DFT results

| Crystal | Space group | System | Theory | Remark | Result | experiment |
|---|---|---|---|---|---|---|
| monoclinic Co<sub>2</sub>O<sub>7</sub>V<sub>2</sub>(010) surface | C2/m | 4.2 Å film | r2SCAN+rVV10 | - | surface energy 0.89 J/m2 | - |
| hexagonal LaNi<sub>4</sub>Sn<sub>2</sub>Y | P-6m2 | - | GGA-PBEsol | - | elastic constant C33 96.95 GPa; elastic constant C44 42.09 GPa; Poisson's ratio (Hill average) 0.302; longitudinal speed of sound in a polycrystal 4.305 km/s; transverse speed of sound in a polycrystal 2.292 km/s; elastic Debye temperature 290.4 K | - |
| hexagonal InPt<sub>3</sub>(0001) surface | P6<sub>3</sub>/mmc | 4.6 Å film | r2SCAN+rVV10 | - | density of states within about 0.2 eV of the Fermi level 0.988 states/eV per atom | - |
| hexagonal CuGeLa<sub>3</sub>S<sub>7</sub> | P6<sub>3</sub> | point defect Cd<sub>Cu</sub>, 1 in 4 | HSE06 hybrid DFT | - | calculated widest gap near the Fermi level 2.714 eV; calculated gap between filled and empty levels 0.000 eV | undoped CuGeLa3S7 (P63): band gap = 2.57 eV |
| MgCd2ZnTe4 | P1 | In substituting for Mg, 1 in 4 | r2SCAN+SOC | doubtful: it includes the strain energy of another functional's geometry | substitution energy 2.09 eV | - |
| tetragonal CoFeGa | I4mm | - | MACE-MPA-0 (machine-learned potential) | without LO-TO splitting | highest zone-center phonon frequency 220 cm-1 | - |
| trigonal S<sub>4</sub>Se<sub>6</sub>Sn<sub>5</sub> | P3m1 | - | rVV10 | doubtful: it relaxed to a cell whose proportions differ from the given one's by over 8% | calculated widest gap near the Fermi level 0.358 eV; calculated gap between filled and empty levels 0.358 eV | SnS0.8Se1.2 (alloy, P-3m1): optical gap = 1.53 eV (300 K, piezoreflectance) |
| Sc3RuCoGa4 | P-6 | - | r2SCAN meta-GGA | - | lattice constant a 7.228 Å; lattice constant c 3.249 Å; density 6.482 g/cm³; mean distance to the nearest neighbour 2.612 Å; mean distance from Ga to its 4 nearest neighbours 2.631 Å | - |
| orthorhombic CaCuSn | Pnma | point defect Sn<sub>Ca</sub><sup>0</sup>, 24-atom cell | r2SCAN meta-GGA | - | mean outward shift of the defect site's first shell of neighbours -0.005 Å; largest shift of a host atom 0.075 Å | - |
| monoclinic AgAl<sub>4</sub>CuNi | Pm | - | GGA-PBEsol | - | volume 14.2 Å³/atom | - |
| trigonal Cu<sub>2</sub>Ni(10-11) surface | P-3m1 | 10.2 Å film | HSE06 hybrid DFT | - | calculated band gap 0.00 eV | - |
| Hf3ZrCo4 | R-3m | neutral Hf vacancy (site 1 of 2), 32-atom cell | r2SCAN meta-GGA | - | mean outward shift of the defect site's first shell of neighbours 0.116 Å; largest shift of a host atom 0.153 Å | - |
| tetragonal AgCu<sub>2</sub>Mg<sub>3</sub>(110) surface | P4/mmm | 8.8 Å film | DFT-LDA | - | calculated band gap 0.00 eV | - |
| Mo3SnS4Se4 | P3m1 | P substituting for S (site 2 of 4), 1 in 12 | r2SCAN+rVV10 | - | lattice constant a 3.347 Å; lattice constant c 25.15 Å; mean distance from the doped site to its 3 nearest neighbours 2.446 Å; change in volume per atom -0.592 % | - |
| La2AgSi3 | P-6m2 | - | HSE06 hybrid DFT | - | density of states within about 0.2 eV of the Fermi level 0.449 states/eV per atom | - |
| D019 GaMn<sub>3</sub> | - | point defect W<sub>Ga</sub>, 1 in 6 | HSE06 hybrid DFT | not the ground state; doubtful: it includes the strain energy of another functional's geometry | substitution energy 1.39 eV | - |